First-principles data

DFT-PBE predicts that LaLuTa2O8 (lanthanum lutetium tantalum oxide) [P2] (fixed YLuTa2O8 cell) (remark: doubtful) has a conduction-band effective mass of 1.81 mₑ.

CHGNet 0.3.0+D3(BJ) (machine-learned potential) gives Cu3AgBr4 (copper silver bromide) [P-43m] (ε_biax = +1% in the (001) plane) a strain energy of -0.069 meV atom⁻¹ and a mean in-plane stress (negative in compression) of -0.002 GPa.

DFT-PBE predicts that InLiO (indium lithium oxide) [P4/mmm] has a DOS within ~0.4 eV of E_F of 0.163 states/eV per atom.

rSCAN predicts that LiAg2Al [Fm-3m] has an atomic volume of 16 Å³/atom. In experiments on LiAg2Al (Fm-3m), the volume is 15.74 Å³/atom (diffraction).